Computed values

cubic zinc monoselenide (Fm-3m) (+3% biaxial strain in the (001) plane, other dimensions held) was studied in r2SCAN, where its DOS within ~0.2 eV of EF equals 0.297 states/eV per atom, its mean magnitude of the group velocity on the Fermi surface equals 3.905 10⁵ m/s, its strain energy Es equals 17.40 meV per atom and its average in-plane normal stress (+ tensile, − compressive) equals 4.541 GPa. trigonal Y2Pt3PdAl2 (P3m1) was studied in TM, where its DOS within ~0.2 eV of EF equals 0.547 states/eV per atom. Within mBEEF, orthorhombic Ca2RuIrGaSi (Pmm2) (+4.5% shear strain between [010] and [100]) is found to have a DOS within ~0.2 eV of EF of 0.269 states/eV per atom and a shear stress of 3.236 GPa. rhombohedral CaTiSb2 (R3m) was studied in r2SCAN+SOC, where its DOS within ~0.2 eV of EF equals 0.392 states/eV per atom. NiCu4Sn (F-43m) (on the lattice of AuCu4Sn) was studied in MS1, where its DOS within ~0.2 eV of EF equals 0.598 states/eV per atom. Li3ScAs2 (P-3m1) was studied in PBEsol, where its DOS within ~0.2 eV of EF equals 0.067 states/eV per atom, its Voigt–Reuss–Hill shear modulus equals 49.70 GPa, its polycrystalline Young's modulus (Hill) equals 117.2 GPa, its stiffness matrix element C11 equals 135.6 GPa, its stiffness matrix element C12 equals 29.38 GPa and its stiffness matrix element C13 equals 25.86 GPa. tetragonal NiZnAs (P4/nmm) was studied in GAM, where its DOS within ~0.2 eV of EF equals 0.454 states/eV per atom. Within HISS, tetragonal Ti2ZrNi (P4/mmm) (on the lattice of Ti2NbNi) (remark: doubtful: it relaxed to a cell whose proportions differ from the given one's by over 8%) is found to have a DOS within ~0.2 eV of EF of 0.558 states/eV per atom and a mean magnitude of the group velocity on the Fermi surface of 3.733 10⁵ m/s. TiAuZnAl (Pmmm) was studied in MS2, where its DOS within ~0.2 eV of EF equals 0.532 states/eV per atom and its mean magnitude of the group velocity on the Fermi surface equals 4.684 10⁵ m/s. FeSi-type PtAl (+0.75% shear strain between [110] and [001]) was studied in optB88-vdW, where its DOS within ~0.2 eV of EF equals 0.221 states/eV per atom, its strain energy Es equals 0.185 meV per atom and its shear stress equals 0.527 GPa. tetragonal ScTiNbAu (P4mm) was studied in r2SCAN, where its DOS within ~0.2 eV of EF equals 1.120 states/eV per atom. YRh2B2C (I4/mmm) was studied in HSE06, where its DOS within ~0.2 eV of EF equals 0.219 states/eV per atom. Within optPBE-vdW, tetragonal FeRh3Al2 (P4/mmm) (+1.5% uniaxial strain along [100]) is found to have a DOS within ~0.2 eV of EF of 0.566 states/eV per atom, a spin polarization near EF of -65.93 %, a highest spin moment of any atom of 3.134 μB, a strain energy Es of 1.609 meV per atom and a uniaxial normal stress (compression negative) of 2.381 GPa. trigonal diiron silicide (P-3m1) (+1% biaxial strain in the (0001) plane) was studied in WC, where its DOS within ~0.2 eV of EF equals 0.566 states/eV per atom, its spin polarization near EF equals 55.95 % and its highest spin moment of any atom equals 2.525 μB. tetragonal LaPdP (I4_1md) was studied in HSE06, where its DOS within ~0.2 eV of EF equals 0.228 states/eV per atom, its Voigt–Reuss–Hill shear modulus equals 44.79 GPa, its polycrystalline Young's modulus (Hill) equals 118.4 GPa, its stiffness matrix element C11 equals 184.2 GPa, its stiffness matrix element C12 equals 66.64 GPa and its stiffness matrix element C13 equals 73.21 GPa. As measured, unstrained CoNi3 (alloy, Fm-3m) has an ordered moment of 1.9 μB (for Co, neutron diffuse scattering). Within r2SCAN, CoNi3 (R-3m) (+1.6% biaxial strain in the (0001) plane) is found to have a DOS within ~0.2 eV of EF of 1.123 states/eV per atom, a mean magnitude of the group velocity on the Fermi surface of 3.287 10⁵ m/s, a spin polarization near EF of -75.00 %, a highest spin moment of any atom of 1.960 μB, a strain energy Es of 8.256 meV per atom and an average in-plane normal stress (+ tensile, − compressive) of 7.217 GPa. trigonal TiNb2RuN4 (P-3m1) (on the lattice of TiMo2RuN4) was studied in PBEsol, where its DOS within ~0.2 eV of EF equals 0.549 states/eV per atom. MgScZr (P4/nmm) was studied in optB88-vdW, where its DOS within ~0.2 eV of EF equals 0.905 states/eV per atom. monoclinic ScTeSe (Cm) was studied in SG4, where its DOS within ~0.2 eV of EF equals 0.346 states/eV per atom. Within HISS, orthorhombic nickel digermanide (Pnnm) (on the lattice of PtGe2) is found to have a DOS within ~0.2 eV of EF of 0.326 states/eV per atom. Within WC, tetragonal YRh2NiB (P4/mmm) (+2% uniaxial strain along [100]) is found to have a DOS within ~0.2 eV of EF of 0.066 states/eV per atom. Within MS-PBEl, tetragonal LaPt2Sn2 (I4/mmm) is found to have a DOS within ~0.2 eV of EF of 0.410 states/eV per atom. rhombohedral CaZrBi2 (R-3m) (-2.4% uniaxial strain along [1-100]) was studied in PBEsol, where its DOS within ~0.2 eV of EF equals 0.290 states/eV per atom, its mean magnitude of the group velocity on the Fermi surface equals 5.753 10⁵ m/s, its strain energy Es equals 2.546 meV per atom and its uniaxial normal stress (compression negative) equals -1.144 GPa. monoclinic Al2B2N2SbAs (Cm) (on the lattice of Ga2B2N2SbAs) was studied in vdW-DF-cx, where its DOS within ~0.2 eV of EF equals 0.050 states/eV per atom.